First-principles data

compound & space group & case & expt. & functional & remark & result \\
\hline
ordered Ge$_{0.25}$Si$_{0.75}$O$_2$ & P$\bar{4}$, tetragonal & under uniaxial strain of +3% in the [100] direction & - & PBE & - & average electron effective mass 0.60 m₀ \\
WSTe & P-6m2 & -2.4% biaxial strain in the (0001) plane & - & PBE+D3(BJ) & - & strain energy 19.03 meV atom⁻¹; avg. in-plane stress (+ = tension) -6.314 GPa \\
NiCuSn2 & Pnnm & - & - & WC & - & frequency of the lowest Γ-point optical mode (negative values denote imaginary frequencies) 51.93 cm-1 \\
ordered Sc$_{0.6}$In$_{0.4}$N & I4/mmm, tetragonal & +1% isotropic strain within the (001) plane & - & r²SCAN+D3(BJ) & - & frequency of the lowest Γ-point optical mode (negative values denote imaginary frequencies) 111.4 cm-1 \\
BiCd$_4$O$_4$Y & P4/mmm, tetragonal & - & - & PET-OMat-S (machine-learned potential) & - & Voigt–Reuss–Hill shear modulus 23.15 GPa; Hill Young's modulus E$_H$ 62.25 GPa; c$_{11}$ 105.6 GPa; c$_{12}$ 77.68 GPa; c$_{13}$ 44.98 GPa; c$_{33}$ 77.08 GPa \\
CoFe$_3$Li$_4$O$_8$ & R$\bar{3}$m, rhombohedral & under uniaxial strain of +1% in the [0001] direction & - & PBEsol & - & volume per atom 9 Å³ per atom \\
As$_4$Ga$_8$NP$_3$ & R3m, rhombohedral & +1.5% isotropic strain within the (0001) plane & - & GFN1-xTB (tight binding) & - & volume per atom 22 Å³ per atom \\
BN$_2$Sc & Cm, monoclinic & - & - & PBEsol0 & - & calculated minimum direct energy gap 2.394 eV \\
Sb2Te3 & R-3m & - & highest zone-centre phonon = 165.3 cm⁻¹ (rhombohedral layered tetradymite type, single crystal, 300 K, Raman spectroscopy) & LDA & without LO-TO splitting & ω$_{max}$(Γ) 169 cm-1 \\
Heusler InMgNi$_2$ & - & +1.5% isotropic strain within the (001) plane & - & PBEsol & - & electronic DOS g(E$_F$) 0.611 states/eV per atom; mean carrier speed at the Fermi energy 5.707 10⁵ m/s \\
C$_2$PbSi & P$\bar{4}$m2, tetragonal & - & - & r²SCAN+rVV10 & - & volume per atom 14 Å³ per atom \\
Cd$_2$S$_5$Se$_3$Zn$_6$ & P3m1, trigonal & +1% isotropic strain within the (11$\bar{2}$0) plane & - & PBEsol & - & average electron effective mass 0.12 m₀ \\
Li$_2$NbO$_6$Ta & Amm2, orthorhombic & - & - & HSE06 & - & calculated minimum direct energy gap 4.912 eV \\
Ag6SnSb & Pmm2 & - & - & PBE & - & volume per atom 20 Å³ per atom \\
ordered Mg$_{0.2}$Zn$_{0.8}$O & Imm2, orthorhombic & - & - & MACE-MPA-0 (machine-learned potential) & - & volume per atom 12 Å³ per atom \\
Pb$_4$Se$_7$Sn$_3$ & R$\bar{3}$m, rhombohedral & -2% isotropic strain within the (0001) plane & - & MACE-MPA-0 (machine-learned potential) & - & volume per atom 29 Å³ per atom \\
CTaW & P3m1, trigonal & lattice fixed to that of HfWC & - & PBEsol & - & bulk modulus B$_0$ 213 GPa \\
C$_2$SiTi & P6$_3$mc, hexagonal & - & - & PBEsol & - & volume per atom 12 Å³ per atom \\
Ba$_6$O$_2$SnZr & P4/mmm, tetragonal & +3% strain along [001], no Poisson relaxation & - & LDA & - & mean nearest-neighbour distance 2.914 angstrom; shortest Ba–neighbor distance in the first coordination shell 2.670 angstrom; longest center-to-vertex distance in the Ba coordination polyhedron 2.881 angstrom \\
AsFeLi & P4/nmm, tetragonal & under uniaxial strain of +1.5% in the [001] direction & - & LAK & - & electronic density of states near the Fermi level (within about 0.2 eV) 0.528 states/eV per atom; spin polarization around the Fermi energy -14.89 %; largest on-site spin moment 2.461 Bohr magnetons \\
ordered Ge$_{0.75}$Si$_{0.25}$ & P$\bar{6}$m2, hexagonal & +2% strain along [0001], no Poisson relaxation & - & PBEsol & - & strain energy 4.445 meV atom⁻¹; uniaxial stress (tension positive) 3.212 GPa \\
HfZrIrP & Pm & on the lattice of HfZrCoP & - & LDA & - & electronic density of states near the Fermi level (within about 0.2 eV) 0.636 states/eV per atom \\
CNNbTa & P6$_3$mc, hexagonal & -1.6% isotropic strain within the (0001) plane & - & PBEsol & - & unit-cell parameter a 3.051 angstrom; lattice constant c 10.66 angstrom; D$_{calc}$ 11.59 g/cc; mean nearest-neighbour distance 2.170 angstrom; shortest N–neighbor distance in the first coordination shell 2.249 angstrom; longest center-to-vertex distance in the N coordination polyhedron 2.305 angstrom \\
BInNP & P3m1, trigonal & - & - & PBE & without LO-TO splitting & ω$_{max}$(Γ) 901 cm-1 \\